Co4Fe2InGe in P4/nmm, no. 129 by PET-OMat-S (machine-learned potential) → volume 12.6 Å³ per atom
AuCu3O2 in R-3m, no. 166 by PBEsol → volume 13.8 Å³ per atom
CaHfCo5Ni5 in Cmm2, no. 35 by LDA → volume 12.2 Å³ per atom
chalcopyrite AgInSe2 by PBEsol → volume 27.2 Å³ per atom; vs experiment: volume = 27.27 Å³/atom (diffraction)
Ta3CN2 in Amm2, no. 38, +0.5% biaxial strain in the (010) plane by PET-OMAD-S (machine-learned potential) → volume 11.5 Å³ per atom
α-Sn in Fd-3m, no. 227 by PET-OMat-S (machine-learned potential) → volume 36.8 Å³ per atom; vs experiment: volume = 34.19 Å³/atom (diffraction)
Mg2Sn2Se3S in I4/mmm, no. 139, at 1 GPa by PET-OMAD-S (machine-learned potential) → volume 22.6 Å³ per atom
Ga2Al3As5 in R3m by optB88-vdW → volume 23.8 Å³ per atom
BaIn4Sn3 in P4/mmm, no. 123 by PBE → volume 32.5 Å³ per atom
TiSe2 in Pa-3, no. 205, at 2 GPa by LDA → volume 19.3 Å³ per atom; vs experiment: TiSe2 (P-3m1) at ambient pressure: volume = 21.60 Å³/atom (diffraction)
VPtPd12Al12 in R-3, no. 148 by PBE → volume 14.8 Å³ per atom
HfZrO4 in Cmmm by SevenNet-l3i5+D3(BJ) (machine-learned potential) → volume 12.9 Å³ per atom